Computed values

InBi4Se7 (P-3m1), -1% biaxial strain in the (0001) plane by DFT (LDA) (remark: doubtful: the average over energy may be far from the value at the Fermi level itself, and can even change the other way) -> density of states within about 0.4 eV of the Fermi level 0.238 states/eV per atom
C1 Nb2 Se2 (R-3m), +2% biaxial strain in the (0001) plane by DFT (LDA) (remark: doubtful: the average over energy may be far from the value at the Fermi level itself, and can even change the other way) -> density of states within about 0.2 eV of the Fermi level 0.256 states/eV per atom
In4Al3P4Sb3 (R3m) by PET-OMAD-S (machine-learned potential) -> volume 27 Å³/atom
Cd1 Pb3 S2 Se2 (R3m), -2.25% biaxial strain in the (11-20) plane, other dimensions held by PET-OMAD-S (machine-learned potential) -> energy relative to the unstrained cell 10.56 meV/atom, mean in-plane stress, positive in tension -3.137 GPa
tetragonal CrB (I41/amd) by DFT-PBEsol -> lattice constant a 2.893 Å, lattice constant c 15.54 Å, density 6.417 g/cm³, mean distance to the nearest neighbour 1.953 Å [experiment: a = 2.94, c = 15.72 Å (MoB type (low-temperature modification)), density 6.14 g/cm³ (tetragonal, theoretical density)]
Mg2SiO4 (P-3m1), -2.25% uniaxial strain along [1-100], other dimensions held by AM05 -> theoretical smallest direct gap 4.974 eV [experiment: unstrained Mg2SiO4 (forsterite, Pnma): band gap 8.4 eV (single crystal)]
uranium thallium selenide (U2TlSe6) (Immm), +3.6% biaxial strain in the (001) plane by DFT-r2SCAN -> magnetic moment 0.5 μB/atom
Ba2UNiO6 (Fm-3m) by DFT-r2SCAN (remark: doubtful) -> hole mass (harmonic mean over directions) 1.365 m_e
Ca3 Ga3 O14 Sn2 V1 (P321) by DFT-r2SCAN -> median energy of the optical transitions 7.196 eV
Fe-Co-Ni compound Fe3Co2Ni (P-3m1) by WC -> density of states within about 0.2 eV of the Fermi level 1.249 states/eV per atom, spin polarisation near the Fermi level -75.18 %, largest spin moment on one atom 2.748 μB
CoPd2 (Immm), spins 90° spiral by DFT-PBEsol -> magnetic moment 0.0 μB/atom
cubic ScB12, at 6 GPa by MACE-MPA-0 (machine-learned potential) -> volume 8 Å³/atom [experiment: ScB12 (Fm-3m) at ambient pressure: volume 7.80 Å³/atom (diffraction)]
calcium lead telluride (CaPbTe2) (P4/mmm) by GLLB-SC -> electron effective mass 0.15 m_e
C (C2/m), +0.5% uniaxial strain along [100] by DFT-r2SCAN -> volume 6 Å³/atom [experiment: unstrained C (Fd-3m): volume 5.67 Å³/atom (diffraction)]
Hf-Rh-Pt-Al compound Hf3Rh2PtAl3 (P-62m) by SevenNet-0 (machine-learned potential) (remark: doubtful: it relaxed to a cell whose proportions differ from the given one's by over 8%) -> shear modulus (Hill average) 30.38 GPa, Young's modulus (Hill average) 85.67 GPa, elastic constant C11 210.0 GPa, elastic constant C12 159.2 GPa, elastic constant C13 141.8 GPa, elastic constant C33 160.7 GPa
BaMnAl6 (P4/mmm) by MACE-MPA-0 (machine-learned potential) -> bulk modulus 65 GPa
Cu-Al compound Cu5Al3 (P3m1) by HISS -> volume 13 Å³/atom
C10H8Cl2CuI2N2 (P-1), +1.5% uniaxial strain along [100] by HSEsol -> magnetic moment 0.0 μB/atom
yttrium ruthenium aluminum arsenide (YRu3AlAs) (P-6m2) by DFT-PBEsol -> formation energy -0.4 eV/atom
ordered PtS0.2Se0.8Te (P3m1) by rev-vdW-DF2 -> volume 22 Å³/atom
hexagonal CdSe, +4.5% shear strain between [11-20] and [0001] by DFT-PBEsol -> energy relative to the unstrained cell 2.285 meV/atom, shear stress 0.579 GPa
ordered In0.75Al0.25P0.75As0.25 (P3m1), -0.75% biaxial strain in the (0001) plane by r2SCAN+D4 -> volume 24 Å³/atom
barium zinc oxide (BaZnO2) (P3121), +2% uniaxial strain along [0001] by WC -> hole mass (harmonic mean over directions) 2.192 m_e
hcp Ar by rVV10 -> volume 34 Å³/atom